Simulation summary

Formula & Symmetry & Case & Functional & Remark & Result & experimental value \\
\hline
Fe₃Ge & Pm3̄m, cubic & - & DFT-LDA & - & mean density of states in a window of roughly ±0.2 eV centred on EF 0.815 states/eV per atom; avg. Fermi velocity vF 2.513 10⁵ m/s; spin polarisation near the Fermi level -57.94 %; maximum site-projected spin moment 2.195 Bohr magnetons & ordered moment = 2.2 μB (for Fe, magnetization and Mossbauer spectroscopy) \\
Nb₂Ru (001) surface & I4/mmm, tetragonal & 14.4 Å thick layer & optB88-vdW & - & mean density of states in a window of roughly ±0.2 eV centred on EF 1.456 states/eV per atom & - \\
VSn₂Se₆ & C2/m, monoclinic & - & DFT-LDA & - & mean density of states in a window of roughly ±0.2 eV centred on EF 0.591 states/eV per atom; spin polarisation near the Fermi level 58.68 %; maximum site-projected spin moment 1.037 Bohr magnetons & - \\
RhPd₂Cu₅ (100) surface & I4/mmm, tetragonal & 5.7 Å thick layer & DFT-LDA & - & mean density of states in a window of roughly ±0.2 eV centred on EF 1.040 states/eV per atom & - \\
MgYAu₂ & P6₃/mmc, hexagonal & - & DFT-LDA & - & mean density of states in a window of roughly ±0.2 eV centred on EF 0.631 states/eV per atom & - \\
NbCo3 & Pmmn & - & TM & - & mean density of states in a window of roughly ±0.2 eV centred on EF 0.970 states/eV per atom; spin polarisation near the Fermi level -32.97 %; maximum site-projected spin moment 0.812 Bohr magnetons & - \\
Y3Bi2S & P-3m1 & - & HSEsol & - & mean density of states in a window of roughly ±0.2 eV centred on EF 0.270 states/eV per atom & - \\
Ta₈Nb₃ (110) surface & C2/m, monoclinic & 8.9 Å thick layer & HISS & - & mean density of states in a window of roughly ±0.2 eV centred on EF 0.871 states/eV per atom & - \\
Fe₅Ni & - & film with its surfaces parallel to the (010) planes, parent-cubic {110} orientation, thickness of about 15 Å, with replacement of the outermost iron by chromium & r2SCAN meta-GGA & doubtful: the result may owe much to the strain of another method's geometry & mean density of states in a window of roughly ±0.2 eV centred on EF 0.879 states/eV per atom; spin polarisation near the Fermi level -14.66 %; maximum site-projected spin moment 2.660 Bohr magnetons & - \\
InBiO₂ & R3̄m, rhombohedral & - & r2SCAN meta-GGA & - & mean density of states in a window of roughly ±0.2 eV centred on EF 0.136 states/eV per atom & - \\
Mg5Hf3 & P4/mmm & (110) surface, 6.6 Å film & WC & - & mean density of states in a window of roughly ±0.2 eV centred on EF 0.967 states/eV per atom & - \\
HfPt₂Au (110) surface & P4/mmm, tetragonal & 7.3 Å thick layer & HSE06 hybrid DFT & - & mean density of states in a window of roughly ±0.2 eV centred on EF 0.343 states/eV per atom & - \\
Y2AgSe & Cmcm & (110) surface, 7.8 Å film & r2SCAN meta-GGA & - & mean density of states in a window of roughly ±0.2 eV centred on EF 0.798 states/eV per atom & - \\
BaSrGe₃ (001) surface & Cmcm, orthorhombic & 8.4 Å thick layer & GGA-PBEsol & - & mean density of states in a window of roughly ±0.2 eV centred on EF 0.444 states/eV per atom & - \\
TiV4Cr & C2/m & (010) surface, 4.1 Å film & r2SCAN+rVV10 & - & mean density of states in a window of roughly ±0.2 eV centred on EF 1.493 states/eV per atom & - \\
Sc3Pt2Ag3 & P-62m & (10-10) surface, 6.3 Å film & HSEsol & doubtful & mean density of states in a window of roughly ±0.2 eV centred on EF 0.529 states/eV per atom & - \\
MoPt₃ (110) surface & Pmmm, orthorhombic & 6.8 Å thick layer & MS-B86bl & - & mean density of states in a window of roughly ±0.2 eV centred on EF 0.868 states/eV per atom & - \\
ScHfIrCu & F-43m & (110) surface, 11.4 Å film & vdW-DF3-opt2 & - & mean density of states in a window of roughly ±0.2 eV centred on EF 0.736 states/eV per atom & - \\
Ta₂Pt₄Ni₃ (001) surface & C2/m, monoclinic & 7.5 Å thick layer & GGA-PBEsol & - & mean density of states in a window of roughly ±0.2 eV centred on EF 0.985 states/eV per atom & - \\
MgRuGa & Amm2 & (100) surface, 6.3 Å film & DFT-LDA & - & mean density of states in a window of roughly ±0.2 eV centred on EF 0.859 states/eV per atom & - \\
LaAgCu (100) surface & C2/m, monoclinic & 8.1 Å thick layer & HSE06 hybrid DFT & - & mean density of states in a window of roughly ±0.2 eV centred on EF 0.642 states/eV per atom & - \\
PdSnSe₄ & P2/m, monoclinic & - & TM & - & mean density of states in a window of roughly ±0.2 eV centred on EF 0.147 states/eV per atom & - \\
LaIn₃Bi₂ (001) surface & C2/c, monoclinic & 18.4 Å thick layer & WC & - & mean density of states in a window of roughly ±0.2 eV centred on EF 0.445 states/eV per atom & - \\
AuZn₂Ga (110) surface & P4/mmm, tetragonal & 7.4 Å thick layer & HSE06 hybrid DFT & doubtful & mean density of states in a window of roughly ±0.2 eV centred on EF 0.241 states/eV per atom & - \\
CaMg₂Cu₄ & - & film with its surfaces parallel to the (100) planes, roughly 13 angstroms thick, using the ordered phase's crystallographic axes & HSE06 hybrid DFT & - & mean density of states in a window of roughly ±0.2 eV centred on EF 0.345 states/eV per atom & - \\
Ag₇In₃ & C2/m, monoclinic & - & HSE06 hybrid DFT & - & mean density of states in a window of roughly ±0.2 eV centred on EF 0.231 states/eV per atom & - \\
Nb2CrRu & P4/mmm & - & r2SCAN+SOC & - & mean density of states in a window of roughly ±0.2 eV centred on EF 0.395 states/eV per atom & - \\
Au₂SnSb & R3̄m, rhombohedral & - & HSE06 hybrid DFT & - & mean density of states in a window of roughly ±0.2 eV centred on EF 0.381 states/eV per atom; avg. Fermi velocity vF 11.28 10⁵ m/s & - \\
Ni₇Ge₂Si & I4/mmm, tetragonal & - & HSE06 hybrid DFT & - & mean density of states in a window of roughly ±0.2 eV centred on EF 0.301 states/eV per atom & - \\
LaRh2SbAs & P4/nmm & (100) surface, 8.8 Å film & r2SCAN meta-GGA & - & mean density of states in a window of roughly ±0.2 eV centred on EF 0.534 states/eV per atom & - \\
Nb₂CuC MAX phase (112̄0) surface & - & 4.7 Å thick layer & GGA-PBEsol & - & mean density of states in a window of roughly ±0.2 eV centred on EF 0.844 states/eV per atom & - \\
Pd3In & P63/mmc & (0001) surface, 20.4 Å film & HISS & - & mean density of states in a window of roughly ±0.2 eV centred on EF 0.254 states/eV per atom & - \\